Task: estimate the r2SCAN meta-GGA result for MgScAlSiN4 (space group Pc, #7).
Answer: mean atomic volume 11.4 A^3/atom

Task: estimate the r2SCAN meta-GGA result for Ag2IrGa (space group P2/m, #10) (nonmagnetic calculation).
Answer: mean atomic volume 15.5 A^3/atom

Task: estimate the r2SCAN meta-GGA result for YCu2Si (space group Pmmn).
Answer: mean atomic volume 16.8 A^3/atom

Q: What does r2SCAN meta-GGA give for TiTa2AgZnSn2Ge (space group Cm) (no spin)?
A: The mean atomic volume is 19.1 A^3/atom.

Task: estimate the r²SCAN+rVV10 result for CdSe (space group I432).
Answer: mean atomic volume 44.1 A^3/atom
When CdSe (P63mc) is measured, the volume is 28.05 Å³/atom (diffraction).

Task: estimate the r2SCAN meta-GGA result for Cu2Zn3O4 (space group P1, #1).
Answer: mean atomic volume 12.3 A^3/atom

Task: estimate the r²SCAN+rVV10 result for Ti2SnO5 (space group P21/c, #14).
Answer: mean atomic volume 12.4 A^3/atom

Task: estimate the r2SCAN meta-GGA result for Cr4Si3 (space group Pbcm, #57).
Answer: mean atomic volume 12.5 A^3/atom

Task: estimate the r2SCAN meta-GGA result for Co3NiIr5Pt (space group Pm).
Answer: mean atomic volume 13.2 A^3/atom

Q: What does r2SCAN meta-GGA give for MnRu4AlB2 (space group R-3m)?
A: The mean atomic volume is 12.0 A^3/atom.

Task: estimate the r²SCAN+U result for CuInO3 (space group R3c).
Answer: mean atomic volume 10.8 A^3/atom

Task: estimate the HSE06 hybrid DFT result for HgMnTe (space group P4/nmm, #129).
Answer: mean atomic volume 34.8 A^3/atom

Q: What does r2SCAN meta-GGA give for In3N (space group P-3m1, #164)?
A: The mean atomic volume is 22.0 A^3/atom.

Q: What does r2SCAN meta-GGA give for NaFeSiBO6 (space group P21, #4)?
A: The mean atomic volume is 9.6 A^3/atom.

Q: What does r2SCAN meta-GGA give for TcAg2Zn (space group Fm-3m, #225)?
A: The mean atomic volume is 16.2 A^3/atom.

Q: What does r2SCAN meta-GGA give for LiGdHfO4 (space group P21/m, #11)?
A: The mean atomic volume is 13.1 A^3/atom.